DFT results

Crystal, Space group, Case, Functional, Enthalpy of formation [eV/atom], experimental value
CrSi2-type VGe₂, -, -, r²SCAN, -0.13, -
calcium tin telluride Ca₃SnTe₄, "P4/mmm, tetragonal", -, r²SCAN, -1.50, -
Y₄GeN₃, "P6₃/mmc, hexagonal", -, r²SCAN, -1.64, -
Ca₃La₂Ag₃InF₁₈, "P3, trigonal", -, PBE0, -3.28, -
Y-Cu-Ga compound Y₃Cu₂Ga, "P3̄m1, trigonal", -, r2SCAN+rVV10, -0.37, -
Li-Y-Zn compound LiYZn₁₇, "R3m, rhombohedral", -, r²SCAN, -0.17, -
silver magnesium gallium telluride AgMgGaTe₃, "C222₁, orthorhombic", -, HSE, -0.61, -
YBO₃, "P2₁/c, monoclinic", -, r2SCAN+rVV10, -3.40, -
hexagonal CdSe, -, -, r2SCAN+rVV10, -0.73, "formation enthalpy = -136 kJ/mol (α (hexagonal), 298 K)"
yttrium iron silicide YFeSi, "P4/nmm, tetragonal", -, r2SCAN+rVV10, -0.56, -
platinum bismuth antimonide PtBiSb, "P2₁3, cubic", -, r2SCAN+rVV10, -0.39, -
sodium copper arsenide Na₂CuAs, "Cmcm, orthorhombic", -, r2SCAN+rVV10, -0.46, -
L12 ScPt₃, -, -, r²SCAN, -1.12, "formation enthalpy = -380 kJ/mol, or -0.98 eV/atom"
strontium zinc oxide SrZn₂O₃, "Immm, orthorhombic", -, r²SCAN, -2.06, -
sodium ruthenium oxide Na₄RuO₄, "I4/m, tetragonal", -, r²SCAN, -1.45, -
Y3VCo8, R-3m, -, r²SCAN, -0.03, -
tungsten oxide WO₃, "Pm3̄m, cubic", no spin, r²SCAN, -2.27, "WO3 (ReO3 type, Pm-3m): formation enthalpy = -843 kJ/mol"
SrCu4Al2, I4/mcm, -, r²SCAN, -0.24, -
Mg₁₆Sn₁₆BiAs₁₆P₁₅, "C2, monoclinic", -, HSEsol, -0.35, -
alpha-LiNbWO₆, -, -, r2SCANh, -2.57, -
BaCN₂, "R3̄m, rhombohedral", -, HSE, -0.83, "BaCN2 (phase not stated): formation enthalpy = -63.8 kcal/mol, or -0.692 eV/atom (298 K)"
YCu3Cr4O12, Im-3, -, r2SCAN+U, -2.02, -
Ti₃SbH, "Pm3̄m, cubic", no spin, r²SCAN, -0.52, -
ilmenite-type MnGeO3, R-3, -, r2SCAN+U+rVV10, -2.00, -